DFT results

mBJ predicts that ScAl3O6 (space group Cm) has a direction-averaged hole mass m_h (harmonic mean) of 2.586 mₑ.
HSE gives CaTi2O5 (space group #59) (under 5 GPa) a calculated min. direct gap of 4.715 eV.
SevenNet-l3i5 (machine-learned potential) gives Ag3CuNi2Sn2 (space group #115) (remark: doubtful: it relaxed to a cell whose proportions differ from the given one's by over 8%) a heat of formation of -0.01 eV per atom.
MACE-MPA-0 (machine-learned potential) gives Sr2Hg4TlIn (space group #166) a C44 of 7.48 GPa, a Poisson's ratio (Hill) of 0.364, an aggregate compressional wave velocity V_P of 2.066 km/s, a transverse elastic wave velocity in the polycrystal of 0.956 km/s and a Debye temperature from elastic constants of 104.9 K.
DFT-LDA gives tetragonal Cu2HgI4 (biaxially strained by +2.4% in the (100) plane, cell otherwise fixed) a calculated band gap E_g of 0.79 eV. As measured, Cu2HgI4 (I-42m) has a band gap of 1.96 eV (film, optical measurement).
PBE+U gives Cs3FeF5 (space group P4/mbm) an atomic volume of 24.4 Å³ per atom.
GGA-PBEsol predicts that TaSbO5 (space group I4mm) has a calculated min. direct gap of 2.083 eV.
DFT-LDA gives CoNi2Cu (space group #12) a density of states within about 0.2 eV of the Fermi energy of 1.102 states/eV per atom, an average electron speed at the Fermi level of 2.520 10⁵ m/s, an electron spin polarization in an energy window around E_F of -67.77 % and a largest local magnetic moment (spin contribution) of 1.565 μ_B.
PET-OMAD-S (machine-learned potential) predicts that Ag3Cu3Al2 (space group Pm) (remark: without LO-TO splitting) has a highest-frequency Γ mode without LO–TO splitting of 268 cm^-1.
GGA-PBEsol gives rh-In2O3 (+2.4% (0001) biaxial strain) a direction-averaged hole mass m_h (harmonic mean) of 2.536 mₑ, an energy difference ΔE with respect to the unstrained lattice of 13.93 meV atom⁻¹ and a ⟨σ_∥⟩ (tension positive) of 7.095 GPa.
PBE+U predicts that Ag2TlVF7 (space group #74) has a heat of formation of -2.20 eV per atom.
GGA-PBE gives Fe4SbAs (space group P4mm) (-3.6% biaxial strain in the (110) plane) a density of states within about 0.2 eV of the Fermi energy of 0.860 states/eV per atom, an electron spin polarization in an energy window around E_F of -31.96 % and a largest local magnetic moment (spin contribution) of 2.318 μ_B.
HSE06@PBE predicts that MgSr2TeO6 (space group #123) (ordered, space group P4/mmm, 67% unlike pairs) has a calculated band gap E_g of 2.75 eV.
PET-OMAD-S (machine-learned potential) predicts that Sc2PbTe4 (space group #62) (remark: without LO-TO splitting) has a highest-frequency Γ mode without LO–TO splitting of 243 cm^-1.
PET-OMAD-S (machine-learned potential) gives C15 MgZn2 (space group #227) a bulk modulus of 67 GPa. As measured, MgZn2 (C14, P63/mmc) has a bulk modulus of 59.4 GPa.
GGA-PBE predicts that HfNi2 (space group Fd-3m) (on the lattice of HfW2) (remark: without LO-TO splitting) has a highest-frequency Γ mode without LO–TO splitting of 159 cm^-1.
PET-MAD-S 1.6 (machine-learned potential) predicts that RbYCdN2 (space group #6) has an atomic volume of 24.6 Å³ per atom.
MACE-MPA-0 (machine-learned potential) gives VMoCl4 (space group P2/m) (remark: doubtful: it includes the strain energy of another functional's geometry) a heat of formation of -0.86 eV per atom.
SevenNet-l3i5 (machine-learned potential) predicts that In5AlN6 (space group #146) has an atomic volume of 15.1 Å³ per atom.
GGA-PBEsol gives hexagonal Gd2O3 (space group #164) a heat of formation of -3.56 eV per atom. When Gd2O3 (Ia-3) is measured, the formation enthalpy is -1819.6 kJ/mol (298.15 K).
GGA-PBE predicts that PtPdSi2 (space group #11) (-3% (010) biaxial strain) has a density of states within about 0.2 eV of the Fermi energy of 0.208 states/eV per atom.
r²SCAN gives CaAl2 (space group P6/mmm) (started as P-3m1) an atomic volume of 22.8 Å³ per atom. Measurements on CaAl2 (Fd-3m) find a volume of 21.49 Å³/atom (diffraction).
GGA-PBEsol predicts that Au3Cu5Sn8 (space group #6) (uniaxial strain ε = +1% along [001]) has a density of states within about 0.4 eV of the Fermi energy of 0.326 states/eV per atom, an energy difference ΔE with respect to the unstrained lattice of 0.915 meV atom⁻¹ and a uniaxial stress (+ tensile, − compressive) of 1.391 GPa.
DFT-LDA predicts that SbScSeTe2 (space group #160) (remark: without LO-TO splitting) has a highest-frequency Γ mode without LO–TO splitting of 245 cm^-1.